| Compound | Symmetry | Case | Functional | Remark | Largest atomic spin magnetic moment [Bohr magnetons] | lab value |
|---|---|---|---|---|---|---|
| BaLaNiSbO₆ | #8 | pressurized to 2 GPa | PBEsol | - | 1.540 | - |
| Fe₂OTeCl₂ | #59 | pressurized to 1 GPa | HSE06 | - | 3.821 | - |
| vanadium tetrafluoride (VF₄) | #14 | FM ordering | r2SCAN | - | 1.003 | - |
| CsTiSe₂ | #15 | (100) in-plane biaxial strain of -3%, no out-of-plane cell relaxation | WC | - | 1.033 | - |
| SrMoF₆ | #225 | - | PBEsol | doubtful | 1.234 | - |
| CsMnBr3 | P63/mmc | - | HSE06 | not the ground state | 4.618 | ordered moment 3.3 μB (for Mn, extrapolated to 0 K, by neutron scattering) |
| Cs₂NaMnH₆ | #164 | biaxially strained by +1.5% in the (0001) plane | v2-sregTM | - | 1.999 | - |
| Gd₄PdO₇ | #12 | - | HSE06 | - | 6.844 | - |